ZnMn (space group Pm-3m, No. 221) by GGA-PBEsol (remark: without LO-TO splitting) => maximum zone-center phonon frequency (no LO-TO splitting) 253 cm⁻¹
zinc-blende ZnS (space group F-43m, No. 216), at 2 GPa by GGA-PBE (remark: without LO-TO splitting) => maximum zone-center phonon frequency (no LO-TO splitting) 275 cm⁻¹; vs expt.: ZnS (F-43m) at ambient pressure: highest zone-centre phonon = 276.9 cm⁻¹ (inelastic neutron scattering at room temperature)
tungsten(IV) sulfide (WS2), sheet, +0.5% uniaxial strain along a shortest lattice vector by GGA-PBE (remark: without LO-TO splitting) => maximum zone-center phonon frequency (no LO-TO splitting) 421 cm⁻¹
Al2PSb (space group R3m, No. 160), -0.8% biaxial strain in the (0001) plane by PET-MAD-S 1.6 (machine-learned potential) (remark: without LO-TO splitting) => maximum zone-center phonon frequency (no LO-TO splitting) 412 cm⁻¹
NiAs-type manganese monoselenide, +2% biaxial strain in the (0001) plane by GGA-PBE (remark: without LO-TO splitting) => maximum zone-center phonon frequency (no LO-TO splitting) 188 cm⁻¹
YPS4 (space group I-4) by PET-OMAD-S (machine-learned potential) (remark: without LO-TO splitting) => maximum zone-center phonon frequency (no LO-TO splitting) 539 cm⁻¹
willemite-II trisilicon tetranitride by PW91 (remark: without LO-TO splitting) => maximum zone-center phonon frequency (no LO-TO splitting) 911 cm⁻¹; vs expt.: Si3N4 (P63/m): highest zone-centre phonon = 1047 cm⁻¹ (Raman)
NiMnF4 (space group Cmmm, No. 65) by GGA-PBEsol (remark: without LO-TO splitting) => maximum zone-center phonon frequency (no LO-TO splitting) 441 cm⁻¹
PdAu6CuIn2 (space group P3m1) by MACE-MPA-0 (machine-learned potential) (remark: without LO-TO splitting) => maximum zone-center phonon frequency (no LO-TO splitting) 166 cm⁻¹
CuGaSTe (space group R3m), +2% uniaxial strain along [0001] by PET-MAD-S 1.6 (machine-learned potential) (remark: without LO-TO splitting) => maximum zone-center phonon frequency (no LO-TO splitting) 371 cm⁻¹
Rh3Ge (space group Pm-3m, No. 221) by GGA-PBE (remark: without LO-TO splitting) => maximum zone-center phonon frequency (no LO-TO splitting) 222 cm⁻¹
CuCs3S (space group P6_3/mmc, No. 194) by GGA-PBEsol (remark: without LO-TO splitting) => maximum zone-center phonon frequency (no LO-TO splitting) 222 cm⁻¹
ZnCdSiO4 (space group Imma, No. 74) by MACE-MPA-0 (machine-learned potential) (remark: without LO-TO splitting) => maximum zone-center phonon frequency (no LO-TO splitting) 677 cm⁻¹
CdZnSe2 (space group R3m), +2% biaxial strain in the (0001) plane, other dimensions held by LDA (remark: without LO-TO splitting) => maximum zone-center phonon frequency (no LO-TO splitting) 209 cm⁻¹
trigonal lithium metaniobate by GGA-PBE (remark: without LO-TO splitting) => maximum zone-center phonon frequency (no LO-TO splitting) 858 cm⁻¹; vs expt.: LiNbO3 (R-3): highest zone-centre phonon = 738 cm⁻¹ (powder, Raman scattering)
GaInSSe, sheet by PBE+D3(BJ) (remark: without LO-TO splitting) => maximum zone-center phonon frequency (no LO-TO splitting) 306 cm⁻¹
AlBNP (space group P3m1), +2% biaxial strain in the (0001) plane, other dimensions held by PET-OMat-S (machine-learned potential) (remark: without LO-TO splitting) => maximum zone-center phonon frequency (no LO-TO splitting) 822 cm⁻¹
rock-salt titanium(IV) carbide (space group Fm-3m, No. 225), -0.75% biaxial strain in the (001) plane by GGA-PBEsol (remark: without LO-TO splitting) => maximum zone-center phonon frequency (no LO-TO splitting) 560 cm⁻¹
BST 50/50 (BaSrTi2O6) (space group Amm2, No. 38) by SevenNet-l3i5+D3(BJ) (machine-learned potential) (remark: without LO-TO splitting) => maximum zone-center phonon frequency (no LO-TO splitting) 707 cm⁻¹
Al5P3As2 (space group R3m, No. 160) by GFN1-xTB (tight binding) (remark: without LO-TO splitting) => maximum zone-center phonon frequency (no LO-TO splitting) 426 cm⁻¹
MoCrN2 (space group R-3m, No. 166) by MACE-MPA-0 (machine-learned potential) (remark: not the ground state; without LO-TO splitting) => maximum zone-center phonon frequency (no LO-TO splitting) 486 cm⁻¹
In4PAs3 (space group Pmm2), +1.2% biaxial strain in the (001) plane by PET-OMat-S (machine-learned potential) (remark: without LO-TO splitting) => maximum zone-center phonon frequency (no LO-TO splitting) 284 cm⁻¹
TiO2 (space group P42/nmc), at 2 GPa by GGA-PBE (remark: without LO-TO splitting) => maximum zone-center phonon frequency (no LO-TO splitting) 649 cm⁻¹; vs expt.: TiO2 (rutile, P42/mnm) at ambient pressure: highest zone-centre phonon = 826 cm⁻¹ (B2g, highest Raman-active mode)
In2AlP3 (space group P-3m1) by PET-OMAD-S (machine-learned potential) (remark: without LO-TO splitting) => maximum zone-center phonon frequency (no LO-TO splitting) 256 cm⁻¹